Simulation summary

Q: What does SCAN give for AlB2-type zirconium diboride (-1% biaxial strain in the (10-10) plane)?
A: The volume is 10.1 Å³ per atom.
As measured, unstrained ZrB2 (P6/mmm) has a volume of 10.18 Å³/atom (diffraction).

Task: estimate the PET-MAD-S 1.6 (machine-learned potential) result for KTlO2 [P-3m1].
Answer: volume 16.0 Å³ per atom

Q: What does AM05 give for Mn3Si [Fm-3m]?
A: The volume is 10.7 Å³ per atom.
When it is measured, the volume is 11.71 Å³/atom (diffraction).

Task: estimate the PET-OMat-S (machine-learned potential) result for rhombohedral HfZnN$_2$ [R$\bar{3}$m, no. 166].
Answer: volume 14.0 Å³ per atom

Task: estimate the DFT (PBEsol) result for tetragonal BiGa$_2$Rh$_4$Ta$_4$Sb [I$\bar{4}$, no. 82].
Answer: volume 18.5 Å³ per atom

Task: estimate the OFR2 result for orthorhombic Al$_3$La$_2$Ge [Pmm2, no. 25].
Answer: volume 24.0 Å³ per atom

Q: What does r2SCAN+rVV10 give for monoclinic HgPbBaO$_2$Br$_2$ [Cm, no. 8]?
A: The volume is 24.5 Å³ per atom.

Q: What does DFT (r2SCAN) give for half-Heusler TiPtGe [F-43m] (+1% uniaxial strain along [001])?
A: The volume is 17.6 Å³ per atom.

Q: What does PET-OMat-S (machine-learned potential) give for ScRhCoCd [Imm2]?
A: The volume is 16.0 Å³ per atom.

Task: estimate the BLYP result for orthorhombic ordered Mg$_{0.75}$Zn$_{0.25}$O [Pmmm, no. 47].
Answer: volume 10.1 Å³ per atom

Task: estimate the HSE06+D3(BJ) result for 1T-vanadium diselenide [P$\bar{3}$m1, no. 164] (+1.6% biaxial strain in the (0001) plane).
Answer: volume 19.3 Å³ per atom

Task: estimate the DFT (PBEsol) result for Pb2Hg4Se3S3 [P1].
Answer: volume 28.7 Å³ per atom